First-principles data

Formula  Symmetry  System  experiment  Method  Remark  Result
tetragonal GaPdRuHf(100) slab  No. 119  8.4 Å thick film  -  PBEsol  -  density of states N(E) averaged over approximately E_F ± 0.2 eV 0.544 states/eV per atom
orthorhombic HfO2  No. 29  -  HfO2 (P21/c): volume = 11.53 Å³/atom (diffraction)  r2SCAN  -  volume per atom 11.1 Å^3/atom
tetragonal Os2PuSi2(100) slab  No. 139  4.1 Å thick film  -  LDA  doubtful  net magnetization 0.84 μB/atom
tetragonal BiLa2O2  No. 139  Ti substitutional on La (Ti_La), 1 out of 10  -  r²SCAN-L  doubtful: it includes the strain energy of another functional's geometry  substitution energy E_sub 2.55 eV
In6PSb5  C2  (100) surface, 6.8 Å film  -  PBEsol  -  IP 4.74 eV
GaB2P3  Imm2  (100) surface, 8.4 Å film  -  HISS  -  computed minimum direct energy gap 1.932 eV
cubic InZr3B  No. 221  neutral Zr-site vacancy (V_Zr), 35-atom supercell, elemental reference states  -  PET-OMat-S (machine-learned potential)  -  ΔE_f 3.37 eV
triclinic ordered Hf0.5Ti0.5Te3  No. 1  -  -  r²SCAN+D3(BJ)  -  computed band gap 0.00 eV
tetragonal PdTa5(110) slab  No. 123  4.6 Å thick film  -  HSE06  -  density of states N(E) averaged over approximately E_F ± 0.2 eV 0.781 states/eV per atom
tetragonal BiAgMg  No. 129  -  -  LDA  doubtful: it includes the strain energy of another functional's geometry  E_f -0.14 eV/atom
Al8Rh2Fe  -  (001) slab, approximately 11 Å thick, indexed in the ordered unit cell, with Ga on the outermost Al sites  -  r2SCAN  doubtful  spin polarization near E_F 5.53 %
SnSi11  C222  neutral Sn vacancy, 48-atom cell  -  r2SCAN  -  mean radial displacement of the defect's first coordination shell (positive outward) -0.368 angstrom; maximum atomic displacement in the host lattice 0.429 angstrom
rhombohedral AuPd2RhSc4(10-10) slab  No. 166  6.7 Å thick film  -  HSE06  doubtful: it includes the strain energy of another functional's geometry  surface energy γ 1.45 J/m2
Cd4S3Se  Pmn21  (010) surface, 14.4 Å film  -  HISS  -  E_vac − E_CBM 4.18 eV
Sc2ZnO4  R3m  -  -  r²SCAN+rVV10  -  computed largest spacing between adjacent energy levels near the Fermi level 4.065 eV; computed gap between the highest occupied and lowest unoccupied levels 4.065 eV
tetragonal CaFAt  No. 129  -  -  PET-MAD-S 1.6+D3(BJ) (machine-learned potential)  -  E_f -3.02 eV/atom